The (111) face of Mg2Si (space group Fm-3m) (7.3 Å thin film) was studied in HSE06@PBE, where its ionisation energy equals 3.68 eV.

The (001) face of Ba3SiO (space group Pnma) (14.8 Å thin film) was studied in SG4, where its ionisation energy equals 1.58 eV.

The (110) face of BiNbO4 (space group Cmc21) (3.8 Å thin film) was studied in HSE06, where its ionisation energy equals 7.88 eV.

The (110) surface of Na3BrI2 (space group I4/mmm) (12.6 Å film) was studied in PBEsol, where its ionisation energy equals 6.06 eV.

Within rVV10, a free-standing 2D crystal of GeS (space group P63mc) (layer count 3) (remark: doubtful) is found to have an ionisation energy of 6.21 eV. As measured, GeS (orthorhombic (GeS-type, Pnma)) has an ionisation energy of 5.7 eV (photoemission).

Within rSCAN, the (100) face of Ga2AlAs3 (space group C2) (18.0 Å thin film) is found to have an ionisation energy of 5.36 eV.

A (010)-oriented film of LuYO4 (approximately 7 Å thick, indexed in the unit cell of the ordered structure) was studied in HSE12, where its ionisation energy equals 5.56 eV.

The (110) surface of Tl2ReCl2Br4 (space group C2/m) (5.7 Å film) was studied in r2SCAN (remark: not the ground state), where its ionisation energy equals 6.13 eV.

A (001)-oriented film of Na2TiO3 (ca. 8 Å thick, outermost sodium exchanged for silver) was studied in HSEsol, where its ionisation energy equals 7.04 eV.

A free-standing 2D crystal of ZnTeMoO6 (space group P21212) (layer count 2) was studied in TM, where its ionisation energy equals 7.80 eV.

Within r2SCAN, the (11-20) face of CsPbBiCl6 (space group P312) (14.6 Å thin film) is found to have an ionisation energy of 7.06 eV.

The (10-10) face of Zn3S2Te (space group P63mc) (6.8 Å thin film) was studied in HSE03+SOC, where its ionisation energy equals 5.10 eV.

A sheet of CaBi2S4 was studied in r2SCAN+D3(BJ)-ATM, where its ionisation energy equals 6.74 eV.

Within PBEsol, the (11-20) surface of GaAl3BAs5 (space group R3m) (7.8 Å film) is found to have an ionisation energy of 5.19 eV.

A free-standing 2D crystal of Al2Te5 (space group C2/m) (layer count 2) was studied in HISS+SOC, where its ionisation energy equals 5.35 eV.

Within HISS, the (100) face of HfSi2C3 (space group Imm2) (9.6 Å thin film) is found to have an ionisation energy of 5.01 eV.